First-principles data

compound	space group	system	observed	method	remark	theoretical lowest direct band-gap energy E$_{dir}$ [eV]
Cu2GaAlO4	Pnnm	(001) surface, 5.8 Å film	-	PBE	-	0.988
CdZnS$_{2}$	#156	(11-20)-oriented surface, 4.0 Å slab	-	HSE06@PBE	-	3.659
Sn3SeTe2	P-3m1	(10-10) surface, 7.6 Å film	-	HSE06	-	0.952
InGa$_{4}$As$_{5}$	#82	(100)-oriented surface, 18.2 Å slab	Ga0.8In0.2As (alloy, F-43m): band gap = 1.13 eV (film, 300 K, direct; epitaxial single crystal on (100) GaAs, n = 1e17-1e18 cm-3, electroreflectance)	PBEsol	-	0.893
ZrMo$_{2}$O$_{8}$	#164	ultrathin sheet, 1-layer-thick film	-	HSE06@PBE	-	5.180
TiGe2O6	C2	(001) surface, 11.6 Å film	-	LAK	-	4.264
α-PbO	#129	ultrathin sheet, 1-layer-thick film	bulk PbO (P4/nmm): smallest direct gap = 2.84 eV (300 K, optical absorption)	PBE0@PBE	-	4.339
SiO$_{2}$	-	(0001)-oriented film, approximately 7 Å thick, with S on the outermost O sites	-	HSE06@PBE	-	4.081
B-Ta$_{2}$O$_{5}$	-	(001)-oriented surface, 8.1 Å slab	bulk Ta2O5 (Amm2): band gap = 4.0 eV (powder, diffuse reflectance)	HSEsol	-	4.459
Sc2InN3	I4/mmm	-	-	vdW-DF-cx	-	0.498
Al$_{2}$CO	#187	(11-20)-oriented surface, 6.9 Å slab	-	PBEsol	-	2.495
Sc$_{2}$AlN$_{3}$	#164	-	-	PBE	-	1.873
MgBi$_{2}$O$_{6}$	#136	-	band gap = 1.8 eV (powder, optical band gap)	r2SCAN0	-	2.086
brizziite (NaSbO$_{3}$)	-	(11-20)-oriented surface, 5.3 Å slab	bulk NaSbO3 (ilmenite, R-3): band gap = 3.6 eV	HSE06@PBE	-	4.061
alpha-NaVO$_{3}$	-	(001)-oriented surface, 8.4 Å slab	bulk NaVO3 (C2/c): band gap = 3.1 eV (powder, 295 K, diffuse reflectance)	PBE	-	2.934
HfZrS$_{4}$	#12	ultrathin sheet, 1-layer-thick film	-	PBE0@PBE	-	2.766
orthorhombic ZnGeN$_{2}$	-	(100)-oriented surface, 11.0 Å slab	bulk ZnGeN2 (beta-NaFeO2-type orthorhombic, Pna21): band gap = 3.4 eV (powder, UV-vis diffuse reflectance)	optB88-vdW	-	1.029
3C-SiC	-	-	smallest direct gap = 6.0 eV (3C, 298 K)	PBE0@PBE	-	6.419
Bi$_{3}$SbSe$_{2}$Te$_{4}$	#8	(010)-oriented surface, 6.4 Å slab	-	PBE	doubtful: the gap is so narrow that the bands may be crossed or inverted	0.131
GeBiSbSe$_{4}$	#160	ultrathin sheet, 1-layer-thick film	-	HSE06	-	0.703
rocksalt PbSe	#225	(110)-oriented surface, 8.6 Å slab	bulk PbSe (rocksalt, Fm-3m): smallest direct gap = 0.29 eV (300 K)	HSE06	-	1.674
diaspore (HAlO$_{2}$)	#62	-	-	HSE06@PBE	-	7.878
Cs$_{2}$CdF$_{4}$	#139	(001)-oriented surface, 7.4 Å slab	-	HSE06	-	6.492
SrZrBi$_{2}$	#166	(11-20)-oriented surface, 4.3 Å slab	-	optB88-vdW	-	0.760
rock-salt PbTe	Fm-3m	(001) surface, 9.7 Å film	bulk PbTe (rocksalt, Fm-3m): smallest direct gap = 0.32 eV (300 K)	HSE06@PBE	-	1.137
ScInO3	R-3	(0001) surface, 9.5 Å film	-	HSE06	-	4.694
AgInCl4	C2/m	2D sheet, 2 layers	-	HSE06	-	3.378
Pb4SnTe5	R-3m	(11-20) surface, 9.1 Å film	Pb0.8Sn0.2Te (alloy, Fm-3m): band gap = 0.21 eV (300 K, p-type, near-surface region, from extrapolation of capacitance curve, electrolyte capacitance-voltage)	HSE06	-	1.333
B2 KI	-	(110)-oriented surface, 6.1 Å slab	bulk KI (rocksalt, Fm-3m): band gap = 6.0 eV	HSEsol	-	4.052
zincblende ZnSe	-	-	band gap = 2.67 eV (zincblende)	PBE	-	1.174
MoSSe	#164	-	-	LDA+SOC	-	1.528
Zn$_{5}$S$_{4}$Te	#119	(100)-oriented surface, 5.9 Å slab	-	LDA	-	1.383